DFT results

compound; space group; theory; single-crystal elastic constant C33 [GPa]; single-crystal elastic constant C44 [GPa]; single-crystal elastic constant C66 [GPa]; measured
α-gadolinium; -; vdW-DF2; 66.9; 18.0; 19.7; C33 = 71.23 GPa (single crystal, 300 K), C44 = 20.77 GPa (single crystal, 300 K)
Th3P4-type La3S4; -; LDA; 151; 39.7; 39.7; -
K2Mg(CO3)2; R-3m; AM05; 47.5; 12.2; 51.3; -
magnetite (Fe3O4); Fd-3m; BLYP; 218; 65.4; 65.4; C44 = 95.5 GPa (magnetite, spinel, single crystal, 298 K)
zircon terbium vanadate; -; r2SCAN+D4; 332; 49.2; 16.4; C66 = 13.1 GPa
ruthenium dioxide; Pa-3; SCAN; 452; 177; 177; C44 = 144 GPa (cubic Pa-3, Brillouin scattering)
CoSb3; Im-3; r2SCANh; 209; 61.2; 61.2; -
Ni3Sn4; C2/m; AM05; 189; 70.0; 51.3; -
matlockite-type BaClF; P4/nmm; r2SCAN0; 66.8; 21.7; 25.2; C33 = 65.6 GPa (sound velocities), C44 = 20.4 GPa (sound velocities), C66 = 23.8 GPa (sound velocities)
nickelphosphide (trinickel phosphide); -; PBE+U; 238; 40.6; 67.0; -
chalcopyrite copper aluminum disulfide; I-42d; rev-vdW-DF2; 116; 47.9; 47.2; -
PrAlO3; R-3c; rVV10; 390; 114; 110; -
calcium hexaboride; Pm-3m; RPBE; 416; 40.4; 40.4; -
rock-salt tantalum carbide; Fm-3m; LDA; 819; 189; 189; C44 = 190 GPa (B1, single crystal, neutron data)
titanium(III) oxychloride; Pmmn; vdW-DF-cx; 18.6; 11.9; 44.5; -
chalcopyrite zinc tin arsenide; -; RPBE; 75.7; 38.0; 37.8; -
beryllium aluminate; Pnma; HSE06+D3; 553; 156; 159; -
boron nitride; F-43m; rev-vdW-DF2; 782; 447; 447; C44 = 480 GPa
Na3Li(SO4)2·6H2O; R3c; PBE; 50.5; 13.0; 15.0; -
alpha-spodumene (LiAlSi2O6); -; vdW-DF2; 250; 95.7; 56.1; -
wulfenite (lead molybdate); -; r2SCAN; 98.6; 26.8; 39.6; C33 = 95 GPa (wulfenite, single crystal, 298 K), C44 = 26.4 GPa (experiment of Gabrielyan 1975), C66 = 35.4 GPa (experiment of Gabrielyan 1975)
pyrite cobalt disulfide; -; optB86b-vdW; 231; 76.5; 76.5; -
ferrous metasilicate; Pbca; RPBE; 225; 20.7; 24.9; -
zinc-blende copper(I) iodide; -; revPBE; 44.2; 20.5; 20.5; C44 = 18.2 GPa (sphalerite)